Calculations on Ge₂In₂STe₄ in R3m, No. 160 with vdW-DF-C09 yield a volume of 28.0 Å³ per atom. Calculations on Al₄CeY in F4̄3m, No. 216 with PET-OMat-S (machine-learned potential) yield a volume of 20.7 Å³ per atom. Measurements on unstrained AlLaO3 (Pm-3m) find a volume of 11.08 Å³/atom (diffraction). With PET-OMAD-S (machine-learned potential), we obtain for cubic AlLaO₃ in Pm3̄m, No. 221 (+1.5% uniaxial strain along [110]) a volume of 11.0 Å³ per atom. Calculations on Cs4K2Mn2O7 in P21/c with PBE+U yield a volume of 22.6 Å³ per atom. When unstrained TiN (Fm-3m) is measured, the volume is 9.51 Å³/atom (diffraction). With DFT-PBEsol, we obtain for rock-salt TiN in Fm-3m (-1.5% biaxial strain in the (001) plane) a volume of 9.1 Å³ per atom. Measurements on N4Si3 (P31c) find a volume of 10.49 Å³/atom (diffraction). Calculations on alpha-N₄Si₃ with DFT-PBE yield a volume of 10.7 Å³ per atom. In the lab, unstrained GeSe (Pnma) shows a volume of 22.91 Å³/atom (diffraction). With rev-vdW-DF2, we obtain for alpha-GeSe in Pnma (-2.4% biaxial strain in the (100) plane) a volume of 22.5 Å³ per atom. With DFT-PBEsol, we obtain for Ag₂NiSn in Pmm2, No. 25 (+1.5% biaxial strain in the (001) plane) a volume of 16.3 Å³ per atom. With DFT-PBEsol, we obtain for ordered CoNiGe₀.₅Si₁.₅ in Pm, No. 6 (-1.5% biaxial strain in the (100) plane) a volume of 11.7 Å³ per atom. Calculations on ordered Hf₀.₅Zr₀.₅N in P4mm, No. 99 (+1% biaxial strain in the (001) plane) with DFT-PBEsol yield a volume of 11.7 Å³ per atom. Calculations on BiCsO₂ in P4mm, No. 99 with DFT-PBE yield a volume of 25.5 Å³ per atom. Calculations on ordered Ti₀.₅Zr₀.₅S₁.₅Se₀.₅ in P3m1, No. 156 with PBE+D3(BJ) yield a volume of 21.0 Å³ per atom. In the lab, GaP (F-43m) shows a volume of 20.24 Å³/atom (diffraction). Calculations on GaP in R3̄m, No. 166 with DFT-PBEsol yield a volume of 20.2 Å³ per atom. Calculations on ordered Ba₀.₅Sr₀.₅ZrO₃ in Amm2, No. 38 with PET-OMat-S (machine-learned potential) yield a volume of 14.9 Å³ per atom. With SevenNet-0 (machine-learned potential), we obtain for BiLaO₆Sc₂ in P4/mmm, No. 123 a volume of 13.5 Å³ per atom. Calculations on La2GaAlO6 in P4/mmm (at 7.5 GPa) with DFT-PBE yield a volume of 11.1 Å³ per atom. With PET-OMat-S (machine-learned potential), we obtain for AsGaNi₃Zn₃ in Amm2, No. 38 a volume of 13.2 Å³ per atom. Calculations on CdHgMgSe₃ in P3m1, No. 156 with revPBE yield a volume of 30.1 Å³ per atom. Calculations on Pt3IrGe2Si2 in Pm with DFT-PBE yield a volume of 16.0 Å³ per atom. Measurements on O3SrTi (Pm-3m) find a volume of 11.91 Å³/atom (diffraction). With DFT-PBE, we obtain for cubic O₃SrTi a volume of 12.3 Å³ per atom. In the lab, ScN (Fm-3m) shows a volume of 11.46 Å³/atom (diffraction). With DFT-PBE, we obtain for rock-salt ScN in Fm-3m a volume of 11.5 Å³ per atom. Calculations on CGeSiSn in Cm, No. 8 (-0.75% biaxial strain in the (100) plane) with PET-OMat-S (machine-learned potential) yield a volume of 19.2 Å³ per atom. Calculations on cubic Laves phase CaPd₂ (at 12 GPa) with DFT-r2SCAN yield a volume of 17.2 Å³ per atom. With EAM (force field), we obtain for Cu₄Ni₂Pt in R3m, No. 160 a volume of 11.9 Å³ per atom.